{"formula": "tetragonal MgPb4SSe4", "sg": "I4mm, #107", "xc": "DFT-LDA", "formation energy per atom [eV atom⁻¹]": -0.64}
{"formula": "monoclinic Ge3C5", "sg": "Cm, #8", "xc": "TASK", "conduction-band effective mass [m_e]": 0.48}
{"formula": "orthorhombic Ga3AlP2As2", "sg": "Pmm2, #25", "case": "uniaxially strained by +2% along [001]", "xc": "GW (G0W0 from PBE)", "calculated direct gap Eg,dir [eV]": 1.746}
{"formula": "rhombohedral AlTaCSi", "sg": "R3m, #160", "xc": "revTPSS", "electronic DOS in a window of about ±0.2 eV centered on the Fermi energy [states/eV per atom]": 0.254, "average band velocity magnitude at EF [10⁵ m/s]": 6.533}
{"formula": "orthorhombic aluminum orthotantalate", "sg": "Cmc2_1, #36", "measured": "AlTaO4 (C2/m): volume 11.73 Å³/atom (diffraction)", "xc": "MACE-MPA-0 (machine-learned potential)", "volume per atom [Å³ per atom]": 12.2}
{"formula": "monoclinic Mg2Zn5O7", "sg": "Cm, #8", "xc": "DFT (PBEsol)", "conduction-band effective mass [m_e]": 0.21}
{"formula": "orthorhombic Ti2NbTaSi4", "sg": "Pmmm, #47", "case": "+1.6% equibiaxial strain in (010), other strain components zero", "xc": "WC", "calculated Eg [eV]": 0.00}
{"formula": "hexagonal SbTaAs2I2", "sg": "P-6m2, #187", "xc": "rev-vdW-DF2", "calculated Eg [eV]": 0.00}
{"formula": "Ge4S2SeTe", "sg": "Cm", "xc": "HSE06 hybrid DFT", "calculated Eg [eV]": 1.20}
{"formula": "rhombohedral RhCo", "sg": "R-3m, #166", "case": "pressurized to 8 GPa", "xc": "DFT (PBEsol)", "electronic DOS in a window of about ±0.2 eV centered on the Fermi energy [states/eV per atom]": 1.531, "average band velocity magnitude at EF [10⁵ m/s]": 3.627, "spin polarization around the Fermi energy [%]": -8.74, "largest on-site spin moment [μ_B]": 1.632}
{"formula": "monoclinic ZrGe3O8", "sg": "P2/m, #10", "xc": "DFT-LDA", "low-frequency dielectric constant": 17.1}
{"formula": "orthorhombic MnCoNi2", "sg": "Pmmm, #47", "case": "-2.4% equibiaxial strain in (001), other strain components zero", "xc": "SevenNet-0 (machine-learned potential)", "remark": "not the ground state", "E_strain [meV atom⁻¹]": 12.98, "mean in-plane stress σ∥ (positive = tensile) [GPa]": -8.433}
{"formula": "hexagonal VNbC2", "sg": "P-6m2, #187", "xc": "MACE-MPA-0 (machine-learned potential)", "bulk modulus [GPa]": 325}
{"formula": "PbSnGeTe4", "case": "2D sheet, in-plane εxx = εyy = +0.8%", "xc": "DFT (PBEsol)", "electronic DOS in a window of about ±0.2 eV centered on the Fermi energy [states/eV per atom]": 0.517, "E_strain [meV atom⁻¹]": 0.575, "mean in-plane 2D stress (positive = tensile) [N/m]": 0.621}
{"formula": "LaAgO2", "sg": "R-3m", "xc": "DFT (PBEsol)", "remark": "doubtful", "conduction-band effective mass [m_e]": 0.68}
{"formula": "indium(II) selenide", "case": "2D sheet, in-plane εxx = εyy = +1%", "xc": "DFT-LDA", "calculated direct gap Eg,dir [eV]": 1.215}